Simulation summary

PBEsol gives Sr2PbMgNb2O9 [P-3m1, no. 164] (at 15 GPa) a calculated bandgap of 3.01 eV.

r2SCAN+rVV10 predicts that Hf5S6Se2Te2 [Cm, no. 8] (-1% uniaxial strain along [100]) has a calculated bandgap of 0.00 eV.

PBEsol predicts that WMoSe6 [P21, no. 4] has a calculated bandgap of 0.00 eV.

Measurements on unstrained SrTiO3 (perovskite, Pm-3m) find a band gap of 3.3 eV. GW (G0W0@PBEsol) gives cubic SrTiO3 (-4.5% biaxial strain in the (111) plane) a calculated bandgap of 3.29 eV.

PW91 gives ZnTlScO4 [R3m] a calculated bandgap of 0.94 eV.

In the lab, HfTiO4 (orthorhombic, Pbcn) shows an optical gap of 3.42 eV (film, annealed, indirect allowed transition, XPS Hf:Ti 0.38:0.62, optical absorption). HSE06 gives HfTiO4 [C2/m, no. 12] (+2% biaxial strain in the (010) plane) a calculated bandgap of 4.24 eV.

As measured, unstrained LaPd2Ge2 (I4/mmm) has a band gap of 0 eV (a metal, no gap). PBE predicts that LaPd2Ge2 [I4/mmm, no. 139] (+6.75% shear strain between [100] and [001]) has a calculated bandgap of 0.00 eV.

GW (G0W0@PBE) predicts that YAl3N4 [Cmmm, no. 65] (+1.5% biaxial strain in the (001) plane) has a calculated bandgap of 2.64 eV.

GW (G0W0@PBE) predicts that BeSc3PS4 [P-43m, no. 215] has a calculated bandgap of 2.29 eV.

As measured, SnS2 (CdI2 type, berndtite, P-3m1) has a band gap of 2.2 eV. PBE gives SnS2 [Fd-3m, no. 227] a calculated bandgap of 1.21 eV.

GW (G0W0@PBE) predicts that Pb2AlNbO6 [P4/mmm] has a calculated bandgap of 2.23 eV.

r2SCAN gives GaBP2 [P-4m2] a calculated bandgap of 0.69 eV.

Experiment gives unstrained WS2 (2H, P63/mmc) a band gap of 1.4 eV (bulk, indirect). LDA predicts that WS2 [P63/mmc, no. 194] (on the lattice of WSe2) has a calculated bandgap of 0.61 eV.

HSE06 predicts that tetragonal PbTiO3 [P4mm] (-1% biaxial strain in the (110) plane) has a calculated bandgap of 2.85 eV.

PBEsol predicts that Co2InSb [C2/m, no. 12] (-3% biaxial strain in the (100) plane) has a calculated bandgap of 0.00 eV.

r2SCAN predicts that Ag2Nb3S6Te [Amm2, no. 38] (+3% biaxial strain in the (001) plane, other dimensions held) has a calculated bandgap of 0.00 eV.

PW91 gives NaSn3 [Pm-3m, no. 221] (-1.2% uniaxial strain along [001]) a calculated bandgap of 0.00 eV.

PBEsol predicts that MgNi4S6 [R-3] (-0.5% uniaxial strain along [0001]) has a calculated bandgap of 0.00 eV.

Experimentally, HfO2 (phase not stated) has a band gap of 5.68 eV. HSE06@PBE predicts that anatase HfO2 [I41/amd, no. 141] has a calculated bandgap of 6.29 eV.

As measured, In2O3 (Ia-3) has a band gap of 2.6 eV. PBE0 predicts that Rh2O3(III)-type In2O3 has a calculated bandgap of 3.35 eV.

r2SCAN gives VTaNbC3 [C2/m, no. 12] (C2/m order with 67% unlike pairs) a calculated bandgap of 0.00 eV.

r2SCAN gives half-Heusler HfPdSn a calculated bandgap of 0.48 eV.

PBE gives Pd5ZnSe [P4/mmm, no. 123] a calculated bandgap of 0.00 eV.

PBE gives LiScO2 [P3m1, no. 156] (on the lattice of LiAlO2) a calculated bandgap of 2.98 eV.

r2SCAN+D3(BJ) predicts that SnPtS4 [P3m1, no. 156] (+1.6% biaxial strain in the (0001) plane) has a calculated bandgap of 1.03 eV.

RPBE gives Mg3Li2Au [P-3m1] (+1.5% biaxial strain in the (10-10) plane, other dimensions held) a calculated bandgap of 0.00 eV.

LDA predicts that a sheet of Ga4N3Cl3 (+2% uniaxial strain along a shortest lattice vector) has a calculated bandgap of 2.19 eV.

As measured, MgZnO2 (alloy, P63mc) has a band gap of 4.5 eV (film). PBE0@PBE predicts that MgZnO2 [R-3m, no. 166] (+4.5% uniaxial strain along [0001], other dimensions held) has a calculated bandgap of 4.41 eV.

r2SCAN gives Ge5Si [Imm2, no. 44] (+1.5% biaxial strain in the (001) plane) a calculated bandgap of 0.45 eV.

In the lab, unstrained Lu2Si2O7 (C2/m) shows an optical gap of 7.15 eV (10 K, exciton peak in synchrotron VUV luminescence excitation). PBEsol gives Lu2Si2O7 [Fd-3m, no. 227] (+1% uniaxial strain along [110], other dimensions held) a calculated bandgap of 5.00 eV.

PBE predicts that LaBiAl2O6 [P4/mmm] has a calculated bandgap of 2.89 eV.

optB88-vdW gives Mg2Zn2S3Se [Amm2] (-2% biaxial strain in the (100) plane) a calculated bandgap of 2.27 eV.